DFT results

LaPSZn [R-3m, #166] by r²SCAN+SOC -> computed direct band gap 0.490 eV
BaBi2O4 [R-3m], sheet, 3 layers by PBEsol+D3(BJ) -> computed direct band gap 2.713 eV
N₃NbSr₂ [C2/c, #15], (001)-oriented surface, 6.2 Å thick film by sX-LDA -> computed direct band gap 2.010 eV
Cs2MgBr4 [I4/mmm], (100) surface, 10.7 Å film by r2SCAN meta-GGA -> computed direct band gap 4.523 eV
BaMgSi [Pnma, #62] by rMS-RPBEl -> computed direct band gap 0.291 eV
CdPb₂Te₃ [P-3m1, #164], (11-20)-oriented surface, 11.1 Å thick film by optB88-vdW -> computed direct band gap 0.765 eV
IrSSb [Pca2₁, #29], (010)-oriented surface, 6.0 Å thick film by GGA-PBEsol (remark: doubtful: the gap is so narrow that the bands may be crossed or inverted) -> computed direct band gap 0.204 eV
ordered Ba₀.₂₅Ca₀.₇₅Se [P4/mmm, #123], (110)-oriented surface, 6.1 Å thick film by r2SCAN meta-GGA -> computed direct band gap 2.561 eV
AgSSeY [R-3m, #166] by r2SCAN meta-GGA -> computed direct band gap 2.061 eV
ordered Cd₀.₂Zn₀.₈O [I-4, #82], (100)-oriented surface, 7.3 Å thick film by GGA-PBEsol -> computed direct band gap 0.924 eV
Sc2InN3 [P4/nmm], (001) surface, 13.6 Å film by HSE06 hybrid DFT -> computed direct band gap 1.300 eV
Br₂Cl₄PtTl₂ [I4/mmm, #139], (101)-oriented surface, 5.7 Å thick film by HISS -> computed direct band gap 3.488 eV
B₂Ga₂InP₅ [R3m, #160], (11-20)-oriented surface, 7.3 Å thick film by HSE06 hybrid DFT -> computed direct band gap 1.561 eV
ordered InP₀.₇₅As₀.₂₅ [R3m, #160], (11-20)-oriented surface, 4.2 Å thick film by HSE06 hybrid DFT -> computed direct band gap 2.483 eV
cubic AsB, (110)-oriented surface, 16.9 Å thick film by LAK -> computed direct band gap 1.967 eV; vs experimental value: bulk AsB (F-43m): smallest direct gap 4.12 eV (298 K, ellipsometry)
AcCsSSe [R3m, #160], (11-20)-oriented surface, 4.5 Å thick film by r2SCAN meta-GGA -> computed direct band gap 2.893 eV
Cd2OS [Cm] by HISS -> computed direct band gap 1.696 eV
Ga₄N₃P, (11-20)-oriented film, film thickness ~8 Å, plane indexed on the ordered lattice by HSE06 hybrid DFT -> computed direct band gap 1.265 eV
CaLaAgSe3 [P21/m], (001) surface, 17.9 Å film by HSE06 hybrid DFT -> computed direct band gap 1.696 eV
ordered Ba₀.₈Ca₀.₂Te [R-3m, #166], (11-20)-oriented surface, 4.8 Å thick film by HISS -> computed direct band gap 3.336 eV
Cs2In2As2S, (110) film, about 12 Å thick (on the ordered crystal's own axes) by HSE06 hybrid DFT -> computed direct band gap 1.853 eV
ordered Ga₀.₄Al₀.₆N [C2/m, #12] by GGA-PBEsol -> computed direct band gap 2.703 eV; vs experimental value: Ga0.4Al0.6N (alloy, wurtzite, P63mc): band gap 4.72 eV (film, 295 K, optical transmission)
CuAlSSe [Cc], (010) surface, 3.8 Å film by HSE06 hybrid DFT -> computed direct band gap 3.736 eV
KSe₃Tl [Cmc2₁, #36], (110)-oriented surface, 12.0 Å thick film by r2SCAN meta-GGA -> computed direct band gap 1.107 eV